Computed values

## tantalum molybdenum sulfide TaMoS4, point defect P_S (next to 1 Mo and 2 Ta) in a sheet, 12.5% P doping
optB86b-vdW results
remark: doubtful
work function: 6.1 eV

## metallic silver
WC results
remark: doubtful: the k-mesh, or the interpolation on it, may be too coarse
density of states within about 0.4 eV of the Fermi level: 0.318 states/eV per atom

## rock-salt PbTe (Fm-3m), neutral F interstitial, 32-atom cell, Te-rich
SevenNet-l3i5 (machine-learned potential) results
formation energy: -2.5 eV

## GaInPSb (P3m1), (11-20) surface plane, thickness t = 6.3 Å
PBEsol results
electron affinity: 4.7 eV

## Mg5In intermetallic (P-62m), (10-10) surface plane, thickness t = 19.2 Å
PBEsol results
density of states within about 0.2 eV of the Fermi level: 0.429 states/eV per atom

## Li (Fm-3m)
PBE results
density of states within about 0.2 eV of the Fermi level: 0.497 states/eV per atom
mean Fermi velocity: 7.963 10⁵ m/s

## Pb3S2Se (P-3m1), point defect Sn_Pb (site 1 of 4), 1 of 18 replaced
AM05 results
calculated widest gap near the Fermi level: 0.251 eV
calculated gap between filled and empty levels: 0.251 eV

## vanadium niobium sulfide VNbS4 (Cmmm), (1 0 0) surface plane, thickness t = 8.2 Å
PBE results
remark: doubtful: it includes the strain energy of another functional's geometry
surface energy: 0.3 J/m2

## lutetium ruthenium boride LuRuB4 (Pbam), (0 1 0) surface plane, thickness t = 5.7 Å
r2SCAN results
surface energy: 3.1 J/m2

## SnGeSi6O16 (C2/m)
PBEsol results
remark: doubtful: it includes the strain energy of another functional's geometry
formation energy: -2.4 eV/atom

## alpha-cristobalite-like carbon dioxide, (1 0 0) surface plane, thickness t = 6.0 Å
PBE0@PBE results
calculated band gap: 7.7 eV

## 2H-indium(II) selenide (P6_3/mmc), neutral point defect O_i, biaxially strained by -4.5% in the (0001) plane, supercell of 32 atoms, indium-rich
SevenNet-l3i5+D3(BJ) (machine-learned potential) results
formation energy: -0.3 eV

## zinc telluride, (1 1 0) surface plane, thickness t = 6.5 Å
PBE results
ionization energy: 5.3 eV
experimental value: ionisation energy = 5.76 eV ((110) face)

## Cd3SSeTe (P3m1), (11-20) surface, 4.4 Å film
HSE06 results
calculated smallest direct gap: 2.831 eV

## NiAs-type chromium monoantimonide (P6_3/mmc), (10-10) surface plane, thickness t = 13.5 Å
LDA results
work function: 4.9 eV

## lutetium sesquioxide (R-3c)
r2SCAN results
formation energy: -3.8 eV/atom
experimental value: Lu2O3 (Ia-3): formation enthalpy = -3.927 eV/atom (298 K, combustion calorimetry)

## tantalum iridium tetratelluride, 2D sheet
optB88-vdW results
electron affinity: 4.5 eV

## Nb5C2N3 (Cm)
PBE results
lattice constant a: 7.742 Å
lattice constant b: 2.999 Å
lattice constant c: 10.05 Å

## BaZnO2 (P3121)
PBEsol results
calculated band gap: 2.3 eV

## GeSi2 (C2/m), neutral Si vacancy (site 4 of 4), 36-atom cell, Si-rich
MACE-MPA-0 (machine-learned potential) results
formation energy: 2.6 eV

## wurtzite aluminum monophosphide, (11-20) surface plane, thickness t = 5.8 Å
r2SCAN results
ionization energy: 6.0 eV

## Pt3Te2Se4, sheet
PBEsol results
electron affinity: 4.3 eV

## Li2PtGa intermetallic (F-43m), (1 1 0) surface plane, thickness t = 4.2 Å
PET-MAD-S 1.6 (machine-learned potential) results
surface energy: 0.8 J/m2

## lithium iodide (Fm-3m)
HSE06@PBE results
calculated smallest direct gap: 5.460 eV
experimental value: optical gap = 5.94 eV (lowest exciton peak)

## IrRh2Al3 intermetallic (C2/m), (0 0 1) surface plane, thickness t = 6.3 Å
PBE results
work function: 4.7 eV

## 2H-gallium monoarsenide, (10-10) surface plane, thickness t = 13.8 Å
rSCAN results
ionization energy: 5.2 eV
experimental value: GaAs (phase not stated): ionisation energy = 5.47 eV (photothreshold)

## AlGaPAs (Pmm2), point defect In_Ga, 1 of 8 replaced
rSCAN results
remark: doubtful: it includes the strain energy of another functional's geometry
substitution energy: 0.3 eV

## Ge2Bi2S5 (Cm)
PET-OMat-S (machine-learned potential) results
volume: 26 Å³/atom

## Pd4SiGe3 (P2_1/m), point defect Au_Pd (site 2 of 4), 12.5% Au doping
revPBE results
density of states within about 0.4 eV of the Fermi level: 0.303 states/eV per atom

## indium gallium aluminum antimonide InGa4AlSb6 (P3m1), neutral point defect V_Sb (site 1 of 6), 36 atoms per supercell
r2SCAN results
calculated gap between filled and empty levels: 0.000 eV

## tetragonal diiron arsenide
PBEsol results
remark: doubtful: it includes the strain energy of another functional's geometry
formation energy: -0.1 eV/atom

## aluminium nitride, (10-10) surface plane, thickness t = 10.8 Å
LDA results
ionization energy: 5.9 eV
experimental value: AlN (P63mc): ionisation energy = 9.5 eV (air-exposed epitaxial film, unchanged after sputter and anneal, synchrotron ARUPS)